Computed values

With DFT (PBEsol), we obtain for a film with its surfaces parallel to the (001) planes of CrIr₂ intermetallic (t_film ≈ 8 Å, surface ∥ parent {0001}_hex, Au replacing the outermost Ir) (remark: doubtful) a mean nearest-neighbour distance of 2.579 angstrom, a height difference Δz between the highest and lowest atoms of 7.051 angstrom and a dNN between a substituted site and the rest of the film of 2.631 angstrom.
With rVV10, we obtain for the (112̄0) facet of hexagonal lithium strontium phosphide (LiSrP) (P6₃/mmc) (10.9 Å thick) a CBM depth below vacuum of 2.78 eV.
With hybrid DFT (HSE06), we obtain for a neutral Li interstitial defect (Liᵢ) in monoclinic rubidium potassium thallium iodide (Rb₂KTlI₄) (P2/m) (supercell size: 32 atoms) a largest displacement of a host atom of 1.390 angstrom.
With DFT-LDA, we obtain for trigonal sodium lithium zinc telluride (NaLiZnTe₂) (P3m1) an electron effective mass of 0.10 m₀.
Calculations on tetragonal Co1 Ge4 La4 N4 Pd3 (I4̄2m) with PET-OMat-S (machine-learned potential) yield a ΔHf of -0.93 eV/atom.
With DFT (PBEsol), we obtain for the (100) facet of tetragonal cerium titanium germanide (CeTiGe) (I4/mmm) (8.0 Å thick) a work function of 3.05 eV.
Calculations on orthorhombic zirconium iridium platinum silicide (Zr₂IrPtSi₂) (Pmn2₁) with MACE-MPA-0 (machine-learned potential) yield a ΔHf of -1.15 eV/atom.
With PET-OMat-S (machine-learned potential), we obtain for monoclinic Ru₄Ir₃RhCo₂ intermetallic (C2) a Hill-averaged shear modulus GH of 170.9 GPa, an E_Hill of 423.2 GPa, a highest zone-center phonon frequency of the computed cell of 231.7 1/cm, a mixing energy relative to Ru₂Rh₂Co and Ru₂Ir₂Co in the Immm structure of -3.433 meV atom⁻¹, a Poisson's ratio (Voigt–Reuss–Hill average) of 0.238 and an isotropic aggregate VP of 5.790 km s⁻¹.
Calculations on the (010) surface of La2PtSi2 (C2/m) (8.6 Å film) with HSE03 yield a DOS near EF (about ±0.2 eV) of 0.566 states/eV per atom.
With rev-vdW-DF2, we obtain for the (110) facet of tetragonal Mg₅Zn intermetallic (P4/mmm) (8.9 Å thick) a DOS near EF (about ±0.2 eV) of 0.371 states/eV per atom.
Calculations on Ti₂GaC MAX phase (P6₃/mmc) with vdW-DF3-opt1 yield a DOS near EF (about ±0.4 eV) of 0.393 states/eV per atom.
Calculations on the (101̄0) facet of trigonal CaAu₂AgAl₂ intermetallic (P3̄m1) (7.7 Å thick) with hybrid DFT (HSE06) (remark: doubtful: it includes the strain energy of another functional's geometry) yield a γ_surf of 1.24 J m⁻².
Calculations on a neutral Mn antisite on the Rh site (MnRh) in tetragonal lanthanum manganese rhodium germanide (LaMnRhGe₂) (I4̄m2) (supercell size: 30 atoms) with DFT (PBEsol) yield an average outward displacement of the defect's nearest neighbors of -0.072 angstrom and a largest displacement of a host atom of 0.075 angstrom.
With hybrid DFT (HSE06), we obtain for orthorhombic calcium oxide (CaO₂) (Immm) a calculated Eg (direct) of 4.753 eV.
With DFT (r2SCAN), we obtain for a neutral Pt vacancy in Co4PtNi (Pmm2) (36-atom cell) a DOS near EF (about ±0.4 eV) of 0.910 states/eV per atom, a spin polarisation in the vicinity of the Fermi level of -68.54 %, a total magnetic moment per cell of 50.27 Bohr magnetons and a maximum spin magnetic moment on a single atom of 1.987 Bohr magnetons.
With HSE12, we obtain for an atomically thin sheet of monoclinic ordered In₀.₇₅Ga₀.₂₅Te₀.₅Se₀.₅ (Pm) (2-layer stack) a calculated E_gap of 1.75 eV.
With vdW-DF-cx, we obtain for a Pb-for-Ag substitution (PbAg) in monoclinic Ag1 C1 N1 O1 (P2₁/m) (1 in every 8 substituted) a total magnetic moment per cell of 1 Bohr magnetons and a maximum spin magnetic moment on a single atom of 0.452 Bohr magnetons.
With DFT (r2SCAN), we obtain for the (110) facet of LiMgPdSn-type CrFeCoGe (4.0 Å thick) (remark: doubtful) a work function of 4.43 eV.
With DFT-LDA, we obtain for a Sc-for-Ta substitution (ScTa) in 2H-TaSe₂ (1 in every 8 substituted) (remark: doubtful: the cells may differ in a second way, such as a distortion that only some of them made, so their differences needn't come from the stated change) a DOS near EF (about ±0.4 eV) of 0.555 states/eV per atom.
Calculations on an As-for-Se substitution (AsSe) (site 1 of 5) in trigonal hafnium tantalum selenide (Hf₄TaSe₁₀) (P3̄m1) (1 in every 40 substituted) with optB88-vdW yield a DOS near EF (about ±0.4 eV) of 0.238 states/eV per atom.
Calculations on monoclinic As1 S1 Sb1 Sn2 Te4 (C2/m) with rev-vdW-DF2 yield a mixing energy relative to Sn₂Sb₂STe₄ and Sn₂As₂STe₄ in the P3̄m1 structure of 4.578 meV atom⁻¹.
With DFT (PBEsol), we obtain for a neutral N vacancy defect (VN) (site 7 of 8) in triclinic hafnium tantalum niobium nitride (HfTa₂Nb₅N₈) (P1) (pure-element reservoirs, 32-atom supercell) (remark: doubtful: it relaxed to a cell whose proportions differ from the given one's by over 8%) an energy of formation of 3.15 eV.
Calculations on the (101) facet of tetragonal Ge1 S1 Y1 (P4/nmm) (10.3 Å thick) with r2SCAN+D3(BJ) (remark: doubtful) yield a DOS near EF (about ±0.2 eV) of 0.198 states/eV per atom.
Calculations on ilmenite-type ZnSnO₃ with HISS yield a calculated Eg (direct) of 4.543 eV. In experiments on it, the band gap is 3.7 eV (powder, optical absorption).
Calculations on tetragonal Pd₆CuBi intermetallic (P4/mmm) with HISS yield a DOS near EF (about ±0.4 eV) of 0.521 states/eV per atom.
With MN12-SX, we obtain for a Si-for-Ge substitution (SiGe) in rhombohedral Ge1 Sb2 Te4 (R3m) (1 in every 4 substituted) (remark: doubtful) a calculated widest band gap in the vicinity of the Fermi level of 0.371 eV and a calculated electronic gap between occupied and empty levels of 0.371 eV.
With DFT (PBEsol), we obtain for the (010) surface of WMo (Cmme) (6.7 Å film) a calculated E_gap of 0.00 eV.
With DFT (r2SCAN), we obtain for rhombohedral As1 Sc1 Te1 Y1 (R3m) a DOS near EF (about ±0.2 eV) of 0.529 states/eV per atom and a ⟨vF⟩ of 3.602 10⁵ m/s.
With DFT (PBEsol), we obtain for Ta substituting for Ge in thortveitite-type In2Ge2O7 (C2/m) (1 in 8) a substitution energy E_sub of -3.02 eV.
Calculations on the (110) surface of Ta5Ru (P4/mmm) (6.8 Å film) with DFT (PBEsol) yield a γ_surf of 2.86 J m⁻².
With hybrid DFT (HSE06), we obtain for a film with its surfaces parallel to the (100) planes of AgCu₇ intermetallic (thickness of about 7 Å, with substitution of the outermost Ag by Ti) a calculated E_gap of 0.00 eV.
With SevenNet-l3i5 (machine-learned potential), we obtain for orthorhombic Rh₄Cu₃NiAl₄ intermetallic (Amm2) a ΘD (elastic) of 229.7 K.